Task: estimate the SevenNet-0 (machine-learned potential) result for NbTi2Hf2N5 in Imm2.
Answer: lowest optical phonon frequency at Γ (imaginary shown as negative) -59.07 1/cm

Q: What does PBE give for Nb_W in MoWO6 in P4mm (-1.5% (001) epitaxial strain, dopant fraction 1/4) (remark: doubtful)?
A: The net magnetic moment of the simulation cell (spin only) is 0.002 μB and the largest single-site spin moment (m_max) is 0.000 μB.

Q: What does PBE give for a (001)-cut slab of NiCoGeSi (roughly 9 angstroms thick, using the ordered phase's crystallographic axes)?
A: The work function φ is 4.46 eV.

Q: What does LDA give for the (100) IrWO4 surface in P-421m (4.6 Å thick film)?
A: The density of states within about 0.2 eV of the Fermi energy is 0.783 states/eV per atom.

Q: What does r2SCAN give for neutral Al_Ga (site 1 of 3) in AlGa5Ru6 in Pmmm (24-atom simulation cell)?
A: The density of states within about 0.4 eV of the Fermi energy is 0.734 states/eV per atom.

Q: What does vdW-DF-C09 give for Sn substituting for Ti (site 2 of 2) in LiTi3S6 in P-3m1 (1 in 9) (remark: doubtful: it includes the strain energy of another functional's geometry)?
A: The energy of substitution is 3.85 eV.

Q: What does HSE06@PBE give for the (110) zincblende GaN surface (11.1 Å thick film)?
A: The E_vac − E_CBM is 3.85 eV.
When GaN (P63mc) is measured, the electron affinity is 4.1 eV.

Q: What does SevenNet-0 (machine-learned potential) give for ZnMg2Cd3S4Se2 in P3m1?
A: The formation enthalpy is -0.88 eV per atom.

Q: What does PBE0@PBE give for a neutral Ga-on-In antisite in InGa2As3 in Cm (30-atom cell)?
A: The calculated maximum gap around the Fermi energy is 1.576 eV and the calculated gap between the highest occupied and lowest unoccupied levels is 1.576 eV.

Task: estimate the HSE06@PBE result for a (10-10)-cut slab of MgO (about 14 Å thick, with cadmium in place of the outermost magnesium).
Answer: calculated band gap E_g 2.89 eV

Q: What does SCAN give for the (010) Al3PAs2 surface in Cc (6.0 Å thick film)?
A: The E_vac − E_CBM is 5.16 eV.

Q: What does PBE+D3(BJ) give for a two-dimensional crystal of stage-2 lithiated graphite (LiC12) (1L)?
A: The cleavage energy is 0.33 J m-2.

Q: What does PBE give for InGa2P2As in Imm2?
A: The calculated band gap E_g is 0.78 eV.

Task: estimate the LDA result for a sheet of CrAsBr in P3m1 (4 layers) (remark: doubtful).
Answer: work function φ 5.24 eV

Task: estimate the TPSS result for Mg6As2PBr3 in R32.
Answer: volume 25.8 Å³ per atom

Task: estimate the LDA+U result for the (10-10) beta-CuCl surface (9.9 Å thick film).
Answer: calculated minimum direct band gap 2.064 eV
Experimentally, bulk CuCl (F-43m) has a band gap of 3.4 eV (4 K).

Q: What does EAM (force field) give for the (110) surface of MgAg in Pm-3m (9.1 Å film)?
A: The surface energy γ is 0.53 J m-2.

Q: What does r²SCAN+SOC give for Sc4BaSi3 in P4/mmm?
A: The density of states within about 0.4 eV of the Fermi energy is 0.643 states/eV per atom.

Q: What does PBEsol give for Pt_Ni in β-MnNi (12.5% Pt substitution)?
A: The density of states within about 0.4 eV of the Fermi energy is 0.793 states/eV per atom, the spin polarization near E_F is -34.57 %, the net magnetic moment of the simulation cell (spin only) is 34.69 μB and the largest single-site spin moment (m_max) is 3.482 μB.

Task: estimate the PBE+D3(BJ) result for the (110) chalcopyrite-type LiPN2 surface (6.4 Å thick film).
Answer: calculated minimum direct band gap 3.210 eV

Q: What does LDA give for the (100) ZnSiO3 surface in C2/m (5.9 Å thick film)?
A: The ionization potential is 7.39 eV.

Task: estimate the r²SCAN+D3(BJ) result for the (110) beta-AgLi surface in Pm-3m (4.4 Å thick film).
Answer: work function φ 3.29 eV

Task: estimate the PBE result for the (11-20) surface of ZrSiC2 in R3m (9.9 Å film) (remark: doubtful: it includes the strain energy of another functional's geometry).
Answer: surface energy γ 1.25 J m-2

Q: What does PBEsol give for neutral V_P (next to 3 Mo and 3 Ta) in MoWTaP3 in P3m1 (24-atom simulation cell)?
A: The average nearest-neighbor outward relaxation at the defect site is -0.001 angstrom and the largest host-atom relaxation distance is 0.085 angstrom.